Simulation summary

α-molybdic anhydride in Pnma | r²SCAN+rVV10 | ρ 4.83 g/cm³ | E_hull (compound itself excluded from the hull) 24 meV/atom | cohesive energy Ec 5.71 eV/atom; vs experiment: density 4.6 g/cm³ (orthorhombic), cohesive energy 5.5367 eV per atom (rhombic, 0 K)
AgSbSe in Pnma, temperature: 300 | Boltzmann equation in r²SCAN | lattice thermal conductivity (κxx + κyy + κzz)/3 at 300 K (r2SCAN, BTE) 0.82 W/(m K) | r2SCAN BTE phonon thermal conductivity κph in the direction of poorest heat conduction at 300 K 0.61 W/(m K) | ratio of maximum to minimum directional lattice thermal conductivity at 300 K from the Boltzmann transport equation with the r2SCAN functional 1.83 | average phonon linewidth-to-frequency ratio at 300 K from the Boltzmann transport equation with r2SCAN 5.81 % | wave-like tunneling fraction of the lattice thermal conductivity at 300 K from the Boltzmann transport equation with r2SCAN 11.07 %
L12 Fe3Ga | r2SCAN meta-GGA | atomic volume 12 Å^3/atom; vs experiment: volume 12.67 Å³/atom (diffraction)
La27Pt17Cu(0 1 1) surface in P1 | r2SCAN meta-GGA | E_surf 0.8 J m⁻²
CaMg(AsO4)F in C2/c | r²SCANh | net spin moment 0.0 μB per atom
SrAg2SiS4 in I222 | r²SCAN+rVV10 | formation enthalpy -1.0 eV/atom
KLi6TaO6(10-11) surface in R-3m | r²SCAN+rVV10 | E_surf 0.8 J m⁻²
Ti3MoC3 in Cmcm | DFT (PBEsol) | net spin moment 0.0 μB per atom